According to r2SCAN+rVV10, ZrSe2 (P6_3mc) has a calculated band gap of 0.8 eV. In experiments on ZrSe2 (1T, P-3m1), the band gap is 1.2 eV.